DFT results

* Ga5NP3As (Imm2): GFN1-xTB (tight binding) compression modulus 69 GPa
* ZrPtSe4, ultrathin sheet: revPBE in-plane ⟨Y_2D⟩ 48.81 N/m
* SnGe7C4 (Cm): GGA-PBEsol V/N 16.0 Å³/atom
* Mo6C5 (C2/m): GGA-PBE E_form -0.03 eV atom⁻¹
* NiCu2Al2 (R3m): SevenNet-l3i5 (machine-learned potential) G_H 46.43 GPa, aggregate Young's modulus Y (VRH) 126.3 GPa, single-crystal elastic constant C11 234.8 GPa, single-crystal elastic constant C12 144.2 GPa, single-crystal elastic constant C13 94.04 GPa, single-crystal elastic constant C33 228.8 GPa
* SnGe (Imm2), under biaxial strain of -1.2% in the (100) plane: GGA-PBEsol strain energy per atom 2.611 meV/atom, mean in-plane stress σ_∥ (positive = tensile) -1.146 GPa
* MoAl2 (P4/mmm): GGA-PBEsol V/N 18.7 Å³/atom
* TiN (P63/mmc): GGA-PBEsol density of states N(E) averaged over approximately E_F ± 0.2 eV 0.559 states/eV per atom
* CrTaTe4 (P2/m): r²SCAN net magnetization 0.46 μB per atom
* MgPbO2 (P4/nmm), -0.8% uniaxial strain along [001]: HSE06@PBE calculated minimum direct energy gap 2.842 eV
* Bi3Te2Se (P3m1), -1.5% uniaxial strain parallel to [1-100]: PBE+D3(BJ) V/N 31.7 Å³/atom
* hexagonal NiSe (P63/mmc): GGA-PBEsol density of states N(E) averaged over approximately E_F ± 0.2 eV 0.605 states/eV per atom
* TaV3N4 (R-3m), at 1.5 GPa: GGA-PBEsol V/N 9.0 Å³/atom
* Pd2Ag7Cu3Sn4 (Pm): SCAN density of states N(E) averaged over approximately E_F ± 0.4 eV 0.295 states/eV per atom
* CuIn2O4 (Fd-3m): GGA-PBE (remark: without LO-TO splitting) highest optical phonon frequency at Γ 510 cm^-1
* MgZnO2 (Pmc21): HSE calculated electronic band gap 3.84 eV [experiment: Mg0.5Zn0.5O (alloy): band gap 4.5 eV (film)]
* Sn3ZrV2C5 (P63/mmc): GGA-PBE largest local spin magnetic moment μ_spin 0.440 μB
* Sr2RuNbO6 (C2/m), under biaxial strain of +1.6% in the (001) plane: GGA-PBEsol V/N 12.6 Å³/atom
* Ba2LaRuO6 (R-3): GGA-PBE V/N 16.0 Å³/atom [experiment: Ba2LaRuO6 (P-1): volume 15.59 Å³/atom (diffraction)]
* Cd3HgS4 (P3m1), +2% uniaxial strain parallel to [11-20]: Stillinger-Weber (force field) strain energy per atom 2.917 meV/atom, uniaxial normal stress (compression negative) 1.856 GPa
* TaNb2N3 (P-6m2), -3% biaxial strain in the (0001) plane: r²SCAN a-axis length 2.860 Å, c lattice constant 8.743 Å, mass per unit volume 10.96 g/cm^3, mean nearest-neighbor separation 2.200 Å, shortest N–X distance (X in the first shell) 2.198 Å, largest N–ligand distance in the first coordination shell 2.208 Å
* MnHfO3 (R-3): r2SCAN+rVV10 largest local spin magnetic moment μ_spin 4.528 μB
* HfWN2 (P-6m2): GGA-PBEsol density of states N(E) averaged over approximately E_F ± 0.2 eV 0.170 states/eV per atom, mean Fermi velocity ⟨v_F⟩ 2.762 10⁵ m/s
* Cs3AgO (P63/mmc), -3% equibiaxial strain in (10-10), other strain components zero: DFT-LDA (remark: doubtful) directionally averaged hole effective mass (harmonic mean) 5.186 mₑ